Compound; Space group; Case; Functional; Remark; Result; measured
S; C2/m; at 4.5 GPa; PET-OMat-S (machine-learned potential); -; volume 17.0 Å3/atom; S (Fddd) at ambient pressure: volume = 26.15 Å³/atom (293 K, diffraction)
IrV₃O₆; R3m, No. 160; +3% biaxial strain parallel to (0001); DFT-PBE; -; (0001) out-of-plane strain -6.257 %; -
OsNi₂Si; Fm-3m, No. 225; keeping the MnNi₂Si lattice; SevenNet-l3i5 (machine-learned potential); -; lowest zone-center optical phonon frequency (negative if imaginary) -33.78 cm^-1; -
Fe2OSe; I-4m2; -; DFT-PBE; not the ground state; "mean density of states in a window of roughly ±0.2 eV centred on E_F 0.858 states/eV per atom; average Fermi velocity 1.353 10⁵ m/s; spin polarization around the Fermi energy -68.48 %; largest local magnetic moment (spin contribution) 2.726 Bohr magnetons"; -